formula, space group, system, functional, volume [Å³ per atom], experiment
S2Se2TiZr, "P3m1, no. 156", -1.5% biaxial strain in the (0001) plane, MACE-MPA-0+D3(BJ) (machine-learned potential), 21.1, -
InVO4, P-421m, -, SevenNet-0 (machine-learned potential), 11.9, InVO4 (Cmcm): volume 13.53 Å³/atom (diffraction)
alpha-N4Si3, -, -0.5% biaxial strain in the (10-10) plane, SevenNet-0 (machine-learned potential), 10.6, unstrained N4Si3 (P31c): volume 10.49 Å³/atom (diffraction)
HfO4Zr, "P21/m, no. 11", -1.2% biaxial strain in the (010) plane, DFT (PBE), 11.2, -
HfO8Ti3, "Cm, no. 8", +1% biaxial strain in the (100) plane, DFT (PBEsol), 12.6, -
CdZn2S2Se, I-4m2, +2% uniaxial strain along [100], CHGNet 0.3.0 (machine-learned potential), 23.5, -
O6SnSr2Ti, "P4/mmm, no. 123", -, DFT (PBEsol), 12.6, -
CdTe8Zn7, "R3m, no. 160", +2% biaxial strain in the (0001) plane, bond-order (force field), 28.8, -
In4SSe3, "P3m1, no. 156", -, PBE+D3(BJ), 28.5, -
FeMn3Na4O8, "P2/m, no. 10", -, PBE+U, 11.2, -
SrCaRu2O6, I-42m, -2.4% biaxial strain in the (001) plane, MACE-MPA-0 (machine-learned potential), 11.9, -
Ga3InMg2O8, "R-3m, no. 166", +1.6% biaxial strain in the (0001) plane, MACE-MPA-0 (machine-learned potential), 11.6, -